Computed values

Calculations on vacancy-ordered double perovskite Cs2TeBr6 (-0.75% uniaxial strain along [001]) with r2SCAN yield a volume per atom of 37 Å3/atom. In experiments on unstrained Cs2TeBr6 (Fm-3m), the volume is 35.85 Å³/atom (diffraction). Calculations on La3B2C2N2 (C2/m) with r2SCAN yield a unit-cell parameter a of 13.03 Å, a b-axis length of 3.806 Å, a c-axis length of 6.680 Å, a density of 5.690 g/cm³, a mean nearest-neighbour distance of 1.802 Å and an angle β between the conventional lattice vectors a and c of 120.2 °. Calculations on A15 Zr3Au (Pm-3n) (+1.5% biaxial strain in the (111) plane) with PBEsol yield a mean density of states in a window of roughly ±0.2 eV centred on E_F of 1.076 states/eV per atom and an average in-plane stress (σ_xx + σ_yy)/2 (tensile > 0) of 2.442 GPa. With PBEsol, we obtain for KNaBeGeCl6 (R3) (+2% biaxial strain in the (0001) plane, other dimensions held) (remark: doubtful) an electron band mass of 1.33 m_0. With r2SCAN, we obtain for URu3B2 (P6/mmm) a mean density of states in a window of roughly ±0.2 eV centred on E_F of 0.555 states/eV per atom, a spin polarization P close to the Fermi level of 43.28 % and a maximum spin magnetic moment on a single atom of 1.750 μ_B. With r2SCAN, we obtain for HfNb5CrN7 (I4mm) a total magnetic moment per atom of 0.2 μB per atom. Calculations on Ti3VAl2N2 (P3m1) with r2SCAN yield a unit-cell parameter a of 2.945 Å, a c-axis length of 13.51 Å, a density of 4.525 g/cm³ and a mean nearest-neighbour distance of 2.234 Å. Calculations on Cr5Ru3 (Cmmm) with rVV10 (remark: doubtful: it includes the strain energy of another functional's geometry) yield an E_form of 0.2 eV/atom. Calculations on AlGaSe2 (Cm) with HLE17 yield a calculated band-gap energy of 2.2 eV. Calculations on CGe13Si2 (P3m1) with HSE06 yield a mean density of states in a window of roughly ±0.4 eV centred on E_F of 0.038 states/eV per atom. With HSE06, we obtain for BaAgPO4 (I-4) a strong-absorption onset (α = 10 μm⁻¹) of 7.145 eV, an optical reflectance for 589 nm light of 5.163 %, a 589 nm refractive index of 1.588, an extinction coefficient κ (λ = 589 nm) of 0.000, a 193 nm refractive index of 1.790 and an extinction coefficient κ (λ = 193 nm) of 0.094. Calculations on Pb2NbSnO6 (P4/mmm) with r2SCAN+rVV10 yield an optical reflectance for 589 nm light of 9.907 %, a 589 nm refractive index of 1.881, an extinction coefficient κ (λ = 589 nm) of 0.225, a 193 nm refractive index of 2.412 and an extinction coefficient κ (λ = 193 nm) of 1.634. With HSE06, we obtain for NiAgCu5 (R3m) (+2% biaxial strain in the (0001) plane, other dimensions held) a mean density of states in a window of roughly ±0.2 eV centred on E_F of 0.329 states/eV per atom, an energy difference ΔE with respect to the unstrained lattice of 9.245 meV atom⁻¹ and an average in-plane stress (σ_xx + σ_yy)/2 (tensile > 0) of 5.357 GPa. Calculations on Hf2Fe2Ir2InGa (P-4m2) (on the lattice of Hf2Fe2Ir2AlGa) with PBEsol yield an optical reflectance for 589 nm light of 51.74 %, a 589 nm refractive index of 4.245, an extinction coefficient κ (λ = 589 nm) of 2.770, a 193 nm refractive index of 1.861 and an extinction coefficient κ (λ = 193 nm) of 2.430. Calculations on a two-dimensional (2D) nanosheet of C3NH5Br with PBEsol yield an ionization energy of 6.7 eV. With WC, we obtain for HfPd4Al3 (R-3m) (-3% biaxial strain in the (0001) plane, other dimensions held) a mean density of states in a window of roughly ±0.2 eV centred on E_F of 0.489 states/eV per atom. Calculations on Mg2CdHgTe4 (I-4) (+3% biaxial strain in the (001) plane, other dimensions held) with DD-RSH-CAM yield a calculated band-gap energy of 1.8 eV. Calculations on cubic BaSi2 (+1.5% biaxial strain in the (001) plane) with PBEsol (remark: without LO-TO splitting) yield a top zone-centre optical mode of 362 cm^-1. Experimentally, BaSi2 (orthorhombic, Pnma) has a highest zone-centre phonon of 486 cm⁻¹ (film, Raman microscopy). Calculations on In4Hf2GeO12 (P1) with PET-MAD-S 1.6 (machine-learned potential) yield a minimum optical phonon frequency ω_min at the Γ point (imaginary modes negative) of 88.51 cm^-1. With HISS, we obtain for ScRhGe (P-62m) (-1.6% uniaxial strain along [11-20]) a volume per atom of 16 Å3/atom. Calculations on SrCa2Cu9 (R-3m) (-3% biaxial strain in the (0001) plane) with PET-OMat-S (machine-learned potential) yield an energy difference ΔE with respect to the unstrained lattice of 10.05 meV atom⁻¹ and an average in-plane stress (σ_xx + σ_yy)/2 (tensile > 0) of -3.435 GPa. With HSE06, we obtain for MgAg2SiS2Se2 (C2) a calculated direct band gap of 2.299 eV and a directional harmonic mean hole mass ⟨1/m_h*⟩⁻¹ of 0.971 m_0. Calculations on MnCu5Al (P4/mmm) with PBEsol+DMFT (remark: not the ground state) yield a long-time d-shell moment in the paramagnet (maximum over sites) of 3.466 μ_B and a largest instantaneous d-shell magnetic moment of 3.602 μ_B. With OFR2, we obtain for CsHI2 (I4/mcm) an electron band mass of 0.70 m_0. With rVV10, we obtain for C4H5NO4Te (P-1) a volume per atom of 11 Å3/atom. Calculations on Sc3Zn2Si4 (C2/m) with SevenNet-l3i5 (machine-learned potential) yield a minimum optical phonon frequency ω_min at the Γ point (imaginary modes negative) of 68.30 cm^-1. Calculations on gamma-MoC (P-6m2) (+3.6% shear strain between [0001] and [11-20]) with r2SCAN yield a calculated band-gap energy of 0.0 eV. In the lab, unstrained MoC (NaCl type, Fm-3m) shows a band gap of 0 eV (a metal, no gap). Calculations on RbFeO6I (P312) (at 10 GPa) with revPBE0 yield a calculated band-gap energy of 4.0 eV. Calculations on C2H6Cd (P2_1/c) with r2SCAN+D3(BJ) yield a longest center-to-vertex distance in the H coordination polyhedron of 1.092 Å. Calculations on L10 PtFe (P4/mmm) with GAM (remark: not the ground state) yield a volume per atom of 14 Å3/atom. When it is measured, the volume is 13.70 Å³/atom (diffraction). With MACE-MPA-0 (machine-learned potential), we obtain for CoPdFe (Imm2) a minimum optical phonon frequency ω_min at the Γ point (imaginary modes negative) of 137.8 cm^-1. With SCAN, we obtain for MgSnS3 (C2/c) an electron band mass of 0.26 m_0.